HSE06 predicts that RbTl2VCl6 (R-3) has a largest sphere-integrated V moment magnitude of 1.75 μ_B.
HSE06 gives Ba2Ni(PO4)2 (P2_1/c) a largest sphere-integrated Ni moment magnitude of 1.74 μ_B.
HSE06 gives BaFe12O19 (P63/mmc) a largest sphere-integrated Fe moment magnitude of 4.01 μ_B and a largest sphere-integrated O moment magnitude of 0.39 μ_B. In experiments on it, the ordered moment is 4.27 μB (single crystal, for Fe, 4 K, single-crystal neutron diffraction).
HSE06 gives CuMg5Cl12 (C2/m) a largest sphere-integrated Cu moment magnitude of 0.69 μ_B.
HSE06 gives NiMoO4 (P21/c) a largest sphere-integrated Ni moment magnitude of 1.72 μ_B. When NiMoO4 (C2/m) is measured, the ordered moment is 1.62 μB (for Ni, 1.5 K, neutron powder diffraction).
HSE06 predicts that Cu11V6O26 (P-1) has a largest sphere-integrated Cu moment magnitude of 0.76 μ_B and a largest sphere-integrated O moment magnitude of 0.16 μ_B.
HSE06 gives TaMo2Se4S2 (R3m) a largest sphere-integrated Ta moment magnitude of 0.38 μ_B.
HSE06 gives Rb3Na2AgF9 (C2/m) a largest sphere-integrated Ag moment magnitude of 0.41 μ_B and a largest sphere-integrated F moment magnitude of 0.23 μ_B.
HSE06 gives BaLa(BO3)2 (C2/c) a largest sphere-integrated O moment magnitude of 0.14 μ_B.
HSE06 gives Au(AsF6)F (Imma) a largest sphere-integrated Au moment magnitude of 0.55 μ_B.
HSE06 gives NaTl2RuCl6 (Fm-3m) a largest sphere-integrated Ru moment magnitude of 0.75 μ_B.
HSE06 predicts that K2WF7 (C2/c) has a largest sphere-integrated W moment magnitude of 0.47 μ_B.